Computed values

## monoclinic NiAgCu2 (space group P2/m, #10)
SCAN results
volume: 12.5 Å³/atom

## cubic Au4CuIn (space group F-43m, #216)
DFT (r2SCAN) results
lowest optical phonon at the zone centre (negative if imaginary): -60.53 cm⁻¹

## rock salt SnTe (space group Fm-3m, #225)
mBJ results
onset of strong absorption (10 per μm): 0.814 eV
reflectance at 589 nm: 72.97 %
refractive index at 589 nm: 3.024
extinction coefficient at 589 nm: 5.344
refractive index at 193 nm: 1.510
extinction coefficient at 193 nm: 1.719
lab value: refractive index 6.5 (at 1000 nm, 298 K)

## tetragonal CrHfF6 (space group I4/mmm, #139), in the ferromagnetic phase
DFT-PBEsol results
largest spin moment on one atom: 3.692 μB

## tetragonal Co3Pt (space group I4/mmm, #139)
DFT-PBEsol results
volume: 11.7 Å³/atom

## monoclinic C3H6N6O5 (space group P21/c, #14), P = 6 GPa
HSE06+D3(BJ) results
calculated smallest direct gap: 3.029 eV
hole mass (harmonic mean over directions): 4.022 m_e

## rhombohedral NiFe2TiO6 (space group R3, #146)
rigid-ion Morse (force field) results
lowest optical phonon at the zone centre (negative if imaginary): 194.3 cm⁻¹

## CuNbO3 (space group P21/c), -1% biaxial strain in the (001) plane
HSE12s results
calculated smallest direct gap: 2.140 eV
median energy of the optical transitions: 6.463 eV
lab value: unstrained CuNbO3 (C2/m): smallest direct gap 2.09 eV (powder, diffuse reflectance)

## monoclinic Zr8Co2N (space group C2/m, #12), ε_[010] = +2.4%, uniaxial
DFT-PBEsol results
remark: doubtful: the average over energy may be far from the value at the Fermi level itself, and can even change the other way
density of states within about 0.4 eV of the Fermi level: 0.945 states/eV per atom

## orthorhombic IrCr2PO8 (space group Cmmm, #65)
MACE-MPA-0 (machine-learned potential) results
volume: 9.8 Å³/atom

## SrCuSF (space group P4/nmm), -3.6% uniaxial strain along [001]
MS2 results
volume: 16.4 Å³/atom
lab value: unstrained SrCuSF (P4/nmm): volume 16.94 Å³/atom (diffraction)

## NaPrRuH6 (space group F-43m)
hybrid DFT (HSE06) results
remark: doubtful
calculated band gap: 3.71 eV

## SrMg2Ti2O7 (space group Cm), Cm order with 50% unlike pairs
DFT (r2SCAN) results
remark: doubtful
hole mass (harmonic mean over directions): 1.994 m_e

## tetragonal Y2CoNi4Si3 (space group P-4m2, #115)
DFT (r2SCAN) results
lattice constant a: 3.936 Å
lattice constant c: 9.487 Å
density: 6.278 g/cm³
mean distance to the nearest neighbour: 2.449 Å
shortest distance from Y to its first shell of neighbours: 3.008 Å
longest distance from Y to its first shell of neighbours: 3.093 Å

## tetragonal Be2Hg2ZnTe5 (space group I-4m2, #119)
B3PW91 results
calculated smallest direct gap: 1.785 eV

## monoclinic Lu2ScAlO6 (space group C2/m, #12), ε_[010] = -3%, uniaxial
DFT (r2SCAN) results
mean electron effective mass: 0.66 m_e

## 211 MAX phase Ti2AlC
DFT (r2SCAN) results
density of states within about 0.2 eV of the Fermi level: 0.323 states/eV per atom
shear modulus (Hill average): 124.7 GPa
Young's modulus (Hill average): 291.7 GPa
elastic constant C11: 326.6 GPa
elastic constant C12: 64.01 GPa
elastic constant C13: 62.09 GPa
lab value: shear modulus 118 GPa (polycrystal, ultrasonic speeds of sound), Young's modulus 277 GPa (polycrystal, ultrasonic speeds of sound)

## trigonal W2VS4Se2 (space group P3m1, #156), in the ferromagnetic phase
rev-vdW-DF2 results
formation energy: -0.86 eV/atom

## monoclinic Cr2TiNbN4 (space group Cm, #8)
DFT-PBEsol results
lattice constant a: 19.37 Å
lattice constant b: 2.980 Å
lattice constant c: 5.117 Å
density: 6.792 g/cm³
β of the conventional cell: 95.28 °

## rhombohedral PbZn3Te4 (space group R3m, #160)
DFT (r2SCAN) results
mean electron effective mass: 0.50 m_e

## tetragonal Pt5Ni2 (space group I4/mmm, #139), ε_[110] = +1.5%, uniaxial
HISS results
remark: doubtful: the cells may be in different spin or electronic states, so their differences needn't come from the stated change
net magnetic moment: 0.59 μB/atom

## monoclinic Cu2SiSe3 (space group P21/c, #14)
DFT (r2SCAN) results
calculated smallest direct gap: 1.265 eV

## orthorhombic Ba3Ga2Ge2 (space group Immm, #71), (001) biaxial strain, ε∥ = +2.4%, ε⊥ = 0
DFT (r2SCAN) results
mean distance to the nearest neighbour: 2.981 Å
shortest distance from Ge to its first shell of neighbours: 2.634 Å
longest distance from Ge to its first shell of neighbours: 2.634 Å

## cubic Zr4Au4AlGa3 (space group P-43m, #215)
r²SCANh results
onset of strong absorption (10 per μm): 1.435 eV
reflectance at 589 nm: 47.64 %
refractive index at 589 nm: 5.209
extinction coefficient at 589 nm: 1.115
refractive index at 193 nm: 1.721
extinction coefficient at 193 nm: 2.052

## cubic Pd7Al (space group Fm-3m, #225)
DFT-PBEsol results
lowest optical phonon at the zone centre (negative if imaginary): 65.48 cm⁻¹

## orthorhombic USSe (space group Pnma, #62), ε_[100] = +0.5%, uniaxial
DFT-PBEsol results
net magnetic moment: 0.66 μB/atom
lab value: unstrained USSe (PbCl2 type, Pnma): saturation moment per atom 0.333 μB

## tetragonal La2ZnSi (space group P4/mmm, #123)
hybrid DFT (HSE06) results
formation energy: -0.49 eV/atom

## Ni12AlSi3 (space group P4/mmm)
optB86b-vdW results
remark: doubtful: it includes the strain energy of another functional's geometry
formation energy: -0.45 eV/atom

## tetragonal LuTeSe2O (space group P4/nmm, #129)
DFT-PBEsol results
formation energy: -1.51 eV/atom

## tetragonal Mg3WPd12 (space group P4/mmm, #123)
EAM (force field) results
shear modulus (Hill average): 30.00 GPa
Young's modulus (Hill average): 83.54 GPa
elastic constant C11: 148.9 GPa
elastic constant C12: 118.1 GPa
elastic constant C13: 120.8 GPa
elastic constant C33: 147.5 GPa

## orthorhombic GaAl5As6 (space group Pmm2, #25), (001) in-plane biaxial strain of +2.4%
DFT-PBEsol results
remark: doubtful
static dielectric constant: 12.6

## ZnCl2, 2D sheet, biaxially strained in plane by +1.5%
DFT-PBEsol results
ionization energy: 7.82 eV